Calculations on rhombohedral KNbO3 (R3m) with DFT-PBE yield a volume of 13 Å³ per atom. In experiments on KNbO3 (P4mm), the volume is 12.98 Å³/atom (diffraction).

Calculations on Cd4HgTe5 (Imm2) with HSE06@PBE yield a calculated band gap of 1.0 eV. In experiments on Cd4HgTe5 (alloy, F-43m), the band gap is 1.05 eV (300 K, optical transmission).

With PET-OMat-S (machine-learned potential), we obtain for cubic Ti3Sn (Pm-3m, No. 221) a bulk modulus of 95 GPa.

Calculations on orthorhombic ordered Si0.375Ge0.625 (Pmm2, No. 25) (+1.5% biaxial strain in (100), no Poisson relaxation) with DFT-r2SCAN (remark: without LO-TO splitting) yield a highest zone-center phonon of 447 cm⁻¹.

Calculations on CuCoAl2 (P4/mmm) with DFT (LDA) yield a formation energy of -0.5 eV per atom.

Calculations on rhombohedral IrAl3 (R-3m, No. 166) with DFT-PBEsol yield a volume of 15 Å³ per atom.

Calculations on Rb4Br3Cl (Im-3m) with MACE-MPA-0 (machine-learned potential) yield a bulk modulus of 17 GPa.

Calculations on tetragonal Gd2MnGa8 (P4/mmm, No. 123) with PBE+U yield a formation energy of -0.4 eV per atom.

With MACE-MPA-0 (machine-learned potential), we obtain for Cd4MnSe5 (R3m) an elastic constant C44 of 10.88 GPa, a Poisson's ratio (Hill average) of 0.356, a longitudinal speed of sound in a polycrystal of 3.378 km/s, a transverse speed of sound in a polycrystal of 1.598 km/s and an elastic Debye temperature of 173.3 K.

Calculations on orthorhombic InAgO (Cmme, No. 67) with BLYP (remark: doubtful: it relaxed to a cell whose proportions differ from the given one's by over 8%) yield a density of states within about 0.2 eV of the Fermi level of 0.041 states/eV per atom.

With DFT-PBE, we obtain for orthorhombic Mg3Cu2O5 (Immm, No. 71) a magnetic moment of 0.2 μB per atom.

With PET-OMAD-S (machine-learned potential), we obtain for InAlBi2 (R-3m) a volume of 28 Å³ per atom.

Calculations on orthorhombic ordered AgCl0.5Br0.5 (Imma, No. 74) with PET-MAD-S 1.6 (machine-learned potential) yield a volume of 23 Å³ per atom.

Calculations on FePt3Ni2 (P2/m) (+1.6% biaxial strain in the (001) plane) with DFT-PBEsol yield a lattice constant a of 7.855 Å, a lattice constant b of 2.721 Å, a lattice constant c of 7.981 Å, a density of 15.79 g/cm³, a mean distance to the nearest neighbour of 2.619 Å and a shortest distance from Pt to its first shell of neighbours of 2.613 Å.

Calculations on MnCoPd6 (P4/mmm) with MACE-MPA-0 (machine-learned potential) (remark: without LO-TO splitting) yield a highest zone-center phonon of 201 cm⁻¹.

Calculations on monoclinic Pt4Ni4Ge3Ti5 (Pm, No. 6) with DFT-PBEsol yield a volume of 14 Å³ per atom.